CaPbHf2O6 (space group P4/mmm) by PBEsol => enthalpy of formation -2.99 eV atom⁻¹
ordered W0.5Mo0.5Se0.75Te1.25 (space group P3m1) by HSE06@PBE => computed lowest direct bandgap 1.276 eV
WC-type NbN, +1% uniaxial strain along [1-100] by PBEsol => avg. transverse strain εT -0.225 %
Hf6BiSb (space group P-6m2) by PBE (remark: doubtful: the average over energy may be far from the value at the Fermi level itself, and can even change the other way) => DOS within ~0.2 eV of EF 1.212 states/eV per atom
ZrMoN2 (space group P-6m2), at 10 GPa by PET-OMat-S (machine-learned potential) => V/N 10.6 A^3/atom
rutile SnO2, +1% biaxial strain in the (001) plane by HSEsol => computed lowest direct bandgap 2.165 eV; vs experimental value: unstrained SnO2 (P42/mnm): band gap 3.6 eV (300 K, optical)
TaSbSe5 (space group I4mm) by PBEsol => V/N 44.7 A^3/atom
Cs2AuScCl6 (space group P-3m1) by HSE06 => computed band gap 3.62 eV